Calculated properties

* B4 MgSe, -1% biaxial strain in the (0001) plane: GGA-PBEsol strain energy per atom 1.208 meV per atom, mean biaxial stress (tension positive) -0.748 GPa
* MgPd5P [P4/mmm]: MS-B86bl DOS within ~0.2 eV of E_F 0.363 states/eV per atom
* CsAuCuTe2 [Cmme]: HSE (remark: doubtful: it relaxed to a cell whose proportions differ from the given one's by over 8%) formation energy from the elements -0.48 eV per atom
* Ta3Fe3Ni3AlGa2 [Imm2]: SevenNet-0 (machine-learned potential) formation energy from the elements -0.40 eV per atom
* ZnMg3S3Se [R3m], +0.5% biaxial strain in the (11-20) plane: HSE calculated band-gap energy 3.27 eV
* BaHgSe2 [Amm2], +2% uniaxial strain along [100], other dimensions held: PET-MAD-S 1.6 (machine-learned potential) strain energy per atom 2.257 meV per atom, uniaxial stress (tension positive) 1.136 GPa
* Ca2CuO2Cl [R-3m]: PET-OMAD-S+D3(BJ) (machine-learned potential) bulk modulus B 70 GPa
* Sr2NBr [R-3m]: DFT-LDA cell volume per atom 22.8 Å3/atom [measured: volume = 24.37 Å³/atom (diffraction)]
* A-La2O3, -1.5% uniaxial strain along [1-100]: r²SCAN calculated lowest direct bandgap 4.346 eV [measured: La2O3 (C-form, Ia-3): optical gap = 5.6 eV (film, onset of strong absorption, UV absorption edge)]
* MnFe2Ni [P4/mmm], at 2.5 GPa: AM05 (remark: doubtful: it relaxed to a cell whose proportions differ from the given one's by over 8%) magnetic moment 0.66 μB per atom
* YCuS2 [Cm]: MS-PBEl cell volume per atom 20.5 Å3/atom [measured: YCuS2 (Pnma): volume = 21.06 Å³/atom (diffraction)]
* Na2PtI6 [R-3], +3% uniaxial strain along [11-20], other dimensions held: HSE06+D3(BJ) calculated band-gap energy 1.62 eV